First-principles data

compound	space group	method	V/N [Å³ per atom]	experimental value
L12 AgAu3	Pm-3m	r²SCAN	17.4	-
KSeF5	Pnma	r²SCAN	15.4	-
La2PdSi3	P6/mmm	r²SCAN	22.0	-
ZrTiRu	P4/nmm	r²SCAN	17.1	-
Ca2PdIn	R3m	r2SCAN+rVV10	25.9	-
RbTe2O6	Fd-3m	r²SCAN	15.6	-
Ni2AuZn4	I4/mmm	r²SCAN	14.3	-
HfZr5Al2	Pbam	r²SCAN	20.8	-
Eu2Cu5Al5	Pmmm	r²SCAN	16.8	-
Zr3NbSe8	R-3m	r2SCAN+rVV10	25.3	-
Ba6Ag5Zn	Cmmm	r²SCAN	34.0	-
Sr3PtCu	P2_1/m	r²SCAN	32.8	-
Y4PdCu3	Pmm2	r²SCAN	21.8	-
LaRu3Si2	P6/mmm	r²SCAN	16.7	LaRu3Si2 (P63/m): volume = 16.55 Å³/atom (diffraction)
Sc3Co8Zn	R3m	r²SCAN	13.3	-
RbInIBr	P4/mmm	r2SCAN+rVV10	41.6	-
La2Mg3Ru2	C2/m	r²SCAN	23.6	-
Cu3GeO4	I-42m	r2SCAN+U	11.8	-
BiVO4	C2/c	r²SCAN	15.2	volume = 12.88 Å³/atom (295 K, diffraction)
Mn3FeGe2	Ibam	r²SCAN	14.6	-
Hf3TiRh2	P4mm	r²SCAN	17.8	-
LiFePuO6	P42nm	r2SCAN+U	11.4	-
LaAl2	Imma	r²SCAN	24.1	-
MgCdGa4S8	P-4	r²SCAN	22.6	-